First-principles data

KZr2TaON3 (space group R3m, No. 160) by DFT-PBEsol → bulk modulus 173 GPa
SbAsS3 (space group Pnma) by r²SCAN+rVV10 (remark: no self-trapped carrier was found) → hole self-trapping energy 0.00 eV
GaVO3(OH)2 (space group P-1, No. 2) by r²SCAN+rVV10 → formation energy -1.90 eV/atom
Y3Ir8Sn (space group P6_3/mmc, No. 194) by a learned potential, on a structure that the potential relaxed and DFT didn't → volume by a learned potential, on a structure that it relaxed and DFT didn't 17.72 Å³ per atom, formation energy by a learned potential, on a structure that it relaxed and DFT didn't -0.591 eV per atom, energy above rivals by a learned potential, on a structure that it relaxed and DFT didn't 80 meV per atom
In2Si2O5 (space group Ibam, No. 72) by DFT-r2SCAN → volume 17.0 Å³/atom
BiS2 (space group C2/m, No. 12) by vdW-DF-cx → exfoliation energy 32.7 meV/Å²
Rh2SnAs(111) surface (space group P2_1/c, No. 14) by r²SCAN+rVV10 → work function 4.71 eV
Li2Cu8Sn3 (space group P-3m1) by r²SCAN+rVV10 → formation energy -0.05 eV/atom
Sc2Ge2O7 (space group C2/c, No. 15) by DFT-r2SCAN → volume 12.4 Å³/atom
Zr4Ru3Si (space group Im-3m, No. 229) by DFT-r2SCAN → net magnetic moment 0.00 μB/atom
HfTiCN (space group R3m, No. 160) by DFT-r2SCAN → bulk modulus 264 GPa
BaLa12Sn2MoO24 (space group P-1, No. 2) by DFT-r2SCAN → bulk modulus 113 GPa
CaNbO3 (space group P-1), (001) surface by DFT-r2SCAN → surface energy 1.06 J/m2
NiTi11O24 (space group C222, No. 21) by r²SCAN+U → volume 11.3 Å³/atom
Ca23HgSb8(BO3)8 (space group P-6m2), (10-12) surface by DFT-r2SCAN (remark: may be polar) → surface energy 0.99 J/m2
Sr3Zn4As2O4 (space group I4/mmm) by DFT-HSE06 → volume 16.5 Å³/atom
ScTaGe (space group P-62m, No. 189) by DFT-r2SCAN → volume 18.8 Å³/atom
Mn3Pd2 (space group C2/m, No. 12) by r²SCAN+rVV10 → theoretical band gap 0.00 eV
Ba2Ti3O8 (space group Pmmn, No. 59) by DFT-r2SCAN → net magnetic moment 0.00 μB/atom
Na2Si4O9 (space group P-1, No. 2) by r²SCAN+rVV10 → bulk modulus 32 GPa
Mg4PtF12 (space group P2_12_12, No. 18) by DFT-r2SCAN → volume 11.9 Å³/atom
RbGaSe2 (space group C2/c, No. 15) by r²SCAN+rVV10 → formation energy -1.10 eV/atom
gray Se(01-11) surface by r²SCAN+rVV10 → surface energy 0.26 J/m2; vs experimental value: Se (P3121): mean surface energy 0.291 J/m² (sessile drop)
pyrite-type PdSe2(100) surface by DFT-r2SCAN → work function 4.99 eV; vs experimental value: PdSe2 (puckered pentagonal layered, Pbca): work function 4.88 eV (film, 20 layers, Kelvin probe force microscopy)